Within PET-OMat-S (machine-learned potential), chalcopyrite AgGaSe<sub>2</sub> (uniaxial strain ∥ [100]: -1.6%) is found to have an energy relative to the unstrained structure of 0.644 meV per atom and an applied uniaxial stress (σ > 0 for tension) of -0.502 GPa. A two-dimensional crystal of ordered SnS<sub>0.75</sub>Se<sub>0.25</sub> (biaxial strain ε<sub>∥</sub> = +2.25%) was studied in DFT (PBEsol), where its average nearest-neighbor distance ⟨d<sub>NN</sub>⟩ equals 2.621 Å, its thickness between the outermost atoms equals 8.214 Å, its minimum first-shell distance around Sn equals 2.575 Å and its maximum first-shell bond length around tin equals 3.172 Å. Within r2SCAN meta-GGA, PbSi9 (I-4) (+1.8% shear strain between [110] and [001]) (remark: doubtful) is found to have an average electron effective mass of 0.26 mₑ. A two-dimensional crystal of ZrSnN<sub>2</sub>Cl<sub>2</sub> (biaxial strain ε<sub>∥</sub> = +1%) was studied in HSE06@PBE, where its ionization potential (IP) equals 7.8 eV. Within PBE+rVV10L, HfTaC<sub>2</sub> (P2/m, #10) is found to have a calculated E<sub>gap</sub> of 0.0 eV. Within PBE+U, SbFeO3 (R3c) (spins alternating (0001) planes) is found to have a magnetization M of 0.0 μB per atom. Within r2SCAN meta-GGA, ordered NiSi<sub>0.25</sub>Ge<sub>0.75</sub> (Pm, #6) (uniaxial strain ∥ [010]: +2%) is found to have a D(E) averaged from about 0.2 eV below to about 0.2 eV above E<sub>F</sub> of 0.290 states/eV per atom and an applied uniaxial stress (σ > 0 for tension) of 2.083 GPa. Experiment gives HInO2 (Pmn21) a = 3.27, b = 4.56, c = 5.26 Å (diffraction, on the paper's own axes) and a density of 6.25 g/cm³ (X-ray density). HInO<sub>2</sub> (Pmn2<sub>1</sub>, #31) was studied in r2SCAN meta-GGA, where its a-axis length equals 3.299 Å, its length of lattice vector b equals 4.597 Å, its lattice parameter c equals 5.300 Å, its D<sub>calc</sub> equals 6.109 g cm⁻³ and its average nearest-neighbor distance ⟨d<sub>NN</sub>⟩ equals 1.432 Å. Within r2SCAN meta-GGA, Tl<sub>2</sub>SrPbI<sub>6</sub> (C2/m, #12) (biaxially strained by -3% in the (001) plane) is found to have a maximum first-shell bond length around iodine of 3.603 Å and a strain component in the direction normal to (001) of 2.661 %. Within r2SCAN+D3(BJ), TaWS<sub>2</sub>Se<sub>2</sub> (P-6m2, #187) (biaxially strained by -1.5% in the (0001) plane) is found to have a mean atomic volume of 19 Å³ per atom. K<sub>2</sub>HfF<sub>6</sub> (C2/c, #15) (biaxially strained by -1% in the (001) plane) was studied in DFT (PBEsol), where its energy relative to the unstrained structure equals 0.875 meV per atom and its mean in-plane stress (negative in compression) equals -0.851 GPa. Experiment gives unstrained SiO2 (amorphous) a Young's modulus of 73 GPa (bulk). Experiment gives unstrained SiO2 (amorphous, silica glass) a shear modulus of 31.2 GPa. SiO<sub>2</sub> (P4<sub>2</sub>/mnm, #136) (constrained to the GeO<sub>2</sub> lattice) was studied in SevenNet-0 (machine-learned potential), where its G<sub>VRH</sub> equals 91.24 GPa, its polycrystalline Young's modulus (Hill) equals 202.7 GPa, its elastic stiffness coefficient c<sub>11</sub> equals 170.4 GPa, its elastic stiffness coefficient c<sub>12</sub> equals -34.62 GPa, its elastic stiffness coefficient c<sub>13</sub> equals 102.4 GPa and its elastic stiffness coefficient c<sub>33</sub> equals 327.3 GPa. Within DFT (PBEsol), Cd<sub>2</sub>LaTaN<sub>4</sub> (I-4m2, #119) (constrained to the Ca<sub>2</sub>LaTaN<sub>4</sub> lattice) is found to have an average nearest-neighbor distance ⟨d<sub>NN</sub>⟩ of 2.238 Å and a mean distance between the Cd site and its first-shell neighbors of 2.413 Å. When CdO (Fm-3m) is measured, the Debye temperature is 255 K (NaCl type, 298 K, diffraction, X-ray Debye-Waller factors). CdO (Fm-3m, #225) was studied in DFT-LDA, where its polycrystalline longitudinal elastic wave velocity v<sub>l</sub> equals 5.212 km s⁻¹, its S-wave velocity of the polycrystalline material equals 2.446 km s⁻¹ and its θ<sub>D</sub>^el equals 354.0 K. Within DFT (PBEsol), KLiTa<sub>2</sub>O<sub>6</sub> (R3, #146) is found to have a static k value of 13. RuZr<sub>2</sub>N<sub>3</sub> (P-3m1, #164) was studied in SevenNet-l3i5 (machine-learned potential), where its ΔH<sub>f</sub> equals -0.9 eV/atom. In<sub>3</sub>GaAsSb<sub>3</sub> (Pmm2, #25) was studied in DFT (PBEsol), where its G<sub>VRH</sub> equals 23.49 GPa and its polycrystalline Young's modulus (Hill) equals 60.49 GPa. ordered NiGe<sub>0.5</sub>Si<sub>0.5</sub> (Pmc2<sub>1</sub>, #26) was studied in RPBE, where its D(E) averaged from about 0.2 eV below to about 0.2 eV above E<sub>F</sub> equals 0.317 states/eV per atom. Within DFT (PBE), Rh<sub>2</sub>Cu (I4/mcm, #140) is found to have a ΔH<sub>f</sub> of 0.3 eV/atom. Within WC, ordered Ta<sub>0.5</sub>Nb<sub>0.5</sub>N (Pmmn, #59) is found to have a D(E) averaged from about 0.2 eV below to about 0.2 eV above E<sub>F</sub> of 0.428 states/eV per atom. Within SevenNet-0 (machine-learned potential), CaPbHf2O6 (P4/mmm) (remark: without LO-TO splitting) is found to have a highest-frequency Γ mode without LO–TO splitting of 794 cm-1. Within PBE+SOC, Ag<sub>2</sub>CuSn (Pmm2, #25) (remark: doubtful: it includes the strain energy of another functional's geometry) is found to have a ΔH<sub>f</sub> of 0.1 eV/atom. Fe<sub>3</sub>Rh (Fm-3m, #225) was studied in DFT (PBE), where its D(E) averaged from about 0.2 eV below to about 0.2 eV above E<sub>F</sub> equals 0.527 states/eV per atom, its mean Fermi velocity ⟨v<sub>F</sub>⟩ equals 3.370 10⁵ m/s, its DOS spin polarization near E<sub>F</sub> equals -13.92 % and its maximum site-projected spin moment equals 2.842 Bohr magnetons. La3AgGeS7 (P63) (-2% biaxial strain in the (0001) plane) was studied in r2SCAN meta-GGA, where its mean atomic volume equals 23 Å³ per atom. Ni<sub>3</sub>Cu<sub>3</sub>Al<sub>2</sub> (R-3m, #166) was studied in DFT (PBE), where its D(E) averaged from about 0.2 eV below to about 0.2 eV above E<sub>F</sub> equals 0.522 states/eV per atom. Rb2AgPO4 (P21/m) (at 6 GPa) was studied in DFT (PBEsol), where its calculated min. direct gap equals 2.474 eV. Experiment gives AlCu (C2/m) at ambient pressure a volume of 14.03 Å³/atom (diffraction). AlCu (Pm-3m, #221) (at a pressure of 2 GPa) was studied in PET-OMAD-S (machine-learned potential), where its mean atomic volume equals 13 Å³ per atom. Within r2SCAN meta-GGA, Ba3Hf2O7 (I4/mmm) (at 1.5 GPa) is found to have an a-axis length of 4.146 Å, a lattice parameter c of 21.69 Å, a D<sub>calc</sub> of 7.844 g cm⁻³, an average nearest-neighbor distance ⟨d<sub>NN</sub>⟩ of 2.240 Å and a mean distance between the Ba site and its first-shell neighbors of 2.892 Å. CuInSn (I4mm, #107) (at a pressure of 2 GPa) was studied in r2SCAN meta-GGA, where its a-axis length equals 3.116 Å, its lattice parameter c equals 12.42 Å, its D<sub>calc</sub> equals 8.182 g cm⁻³, its average nearest-neighbor distance ⟨d<sub>NN</sub>⟩ equals 2.817 Å, its minimum first-shell distance around Cu equals 2.809 Å and its maximum first-shell bond length around copper equals 3.116 Å. Within DFT (PBE), Pb<sub>2</sub>ZrRuO<sub>6</sub> (C2/m, #12) is found to have a D<sub>calc</sub> of 8.647 g cm⁻³, an average nearest-neighbor distance ⟨d<sub>NN</sub>⟩ of 2.140 Å, an a-axis length of 9.936 Å, a length of lattice vector b of 5.755 Å, a lattice parameter c of 5.791 Å and a cell angle beta (conventional cell) of 125.4 °. Within DFT (PBEsol), HfTi<sub>4</sub>V<sub>2</sub>N<sub>7</sub> (R3m, #160) (under biaxial strain of -2.25% in the (0001) plane, other dimensions fixed) is found to have a D(E) averaged from about 0.4 eV below to about 0.4 eV above E<sub>F</sub> of 0.461 states/eV per atom, an energy relative to the unstrained structure of 21.85 meV per atom and a mean in-plane stress (negative in compression) of -17.40 GPa. RbCoTa2O7 (Pmma) was studied in PBE+U, where its mean atomic volume equals 16 Å³ per atom.